InSb, (110) film, about 9 Å thick, with N for the outermost Sb by PBE+D3 => vacuum work function 4.53 eV
WMoSTe3 [P3m1], neutral Mo vacancy, 24-atom cell by rev-vdW-DF2 => mean outward NN displacement Δr around the defect -0.093 Å, maximum displacement of a host atom from its unrelaxed position 0.104 Å
SnGe2O6 [C2] by GGA-PBE => orientationally averaged electronic relative permittivity εr,∞ 3.292, polarization-averaged long-wavelength refractive index 1.814
(11-20)-oriented ordered InAs0.4Sb0.6 surface [R3m, #160], film thickness 6.7 Å by HSE => electron affinity 4.24 eV
(010)-oriented CoCuSi2 surface [Pmc21, #26], film thickness 5.8 Å by GGA-PBE => mean NN distance 2.336 Å, geometric slab thickness excluding atomic radii 4.527 Å, minimum interatomic distance 2.322 Å
Na4SiGeO6 [Cm, #8] by r²SCAN (remark: doubtful: it includes the strain energy of another functional's geometry) => ΔHf -2.24 eV/atom
chalcopyrite LiInSe2 [I-42d], (110) surface, 8.4 Å film by revTPSS (remark: doubtful: it includes the strain energy of another functional's geometry) => surface energy per unit area 0.39 J/m2
HfZrSe4, sheet by HSE03 => ionization potential 6.06 eV
(100)-oriented Sr2HfTiO6 surface [I4/m, #87], film thickness 11.1 Å by LDA => surface energy per unit area 1.37 J/m2
Si3CGe2 [P3m1, #156], C-site P (PC), 1 in every 4, with +2.25% equibiaxial strain parallel to (0001) in the ordered crystal's frame by GFN1-xTB (tight binding) => density of electronic states g(E) within roughly 0.4 eV on either side of the Fermi level 0.163 states/eV per atom
cubic Ag2O, neutral vacancy on the O sublattice (VO), Ag-rich case, periodic cell with 48 atoms by optB88-vdW (remark: doubtful: it includes the strain energy of another functional's geometry) => formation energy -0.81 eV
ordered W0.375Mo0.625 [C2/m, #12], neutral antisite Mo on the W sublattice (MoW) (next to 4 Mo and 4 W), 32-atom supercell by GGA-PBE => density of electronic states g(E) within roughly 0.4 eV on either side of the Fermi level 0.578 states/eV per atom
InGa2AlO6 [Cm, #8], neutral vacancy on the O sublattice (VO) (next to 2 Ga), 30-atom supercell, referenced to the pure elements by GGA-PBEsol => formation energy 3.99 eV
VSe2 [P-3m1, #164], Se-site As (As(Se)), doped at 1 in 16, biaxially strained by +1.5% in the (0001) plane by LDA (remark: doubtful) => total magnetization of the cell 0.213 μ_B
Ga3SeS2 [C2/m] by PBE+D3(BJ) => bulk modulus K 33 GPa
SnO2 [P3121, #152] by SevenNet-l3i5 (machine-learned potential) => mean atomic volume 18.0 Å^3/atom [expt.: SnO2 (P42/mnm): volume 11.91 Å³/atom (diffraction)]
cadmoselite (CdSe) by GGA-PBEsol => lattice constant a 4.307 Å, c 7.030 Å, mass per unit volume 5.628 g/cc, mean NN distance 2.636 Å, minimum interatomic distance 2.636 Å [expt.: a = 4.3, c = 7.002 Å (wurtzite), density 5.66 g/cm³]
(100)-oriented VW surface [Cmmm, #65], film thickness 10.8 Å by PET-OMAD-S (machine-learned potential) => surface energy per unit area 3.60 J/m2
Ta2S5 [C2/m], sheet, 2 layers by PBE+D3(BJ) => electron affinity 5.71 eV
LaN3O6 [R3m, #160], La-site Ba (BaLa), 1/5 substitution by r²SCAN => substitutional energy 2.95 eV
(001)-oriented ordered Zr0.2Ti0.8N surface [Immm, #71], film thickness 7.6 Å by r²SCAN (remark: doubtful: it includes the strain energy of another functional's geometry) => surface energy per unit area 2.94 J/m2
PdNiSi2 [P21], (001) surface, 13.9 Å film by GGA-PBEsol => mean NN distance 2.394 Å, geometric slab thickness excluding atomic radii 12.16 Å, minimum interatomic distance 2.344 Å
InSbTe3 [Cc, #9] by GGA-PBE => minimum interatomic distance 2.822 Å
wurtzite BeO [P63mc], (10-10) surface, 7.0 Å film by LDA (remark: doubtful: it includes the strain energy of another functional's geometry) => surface energy per unit area 1.69 J/m2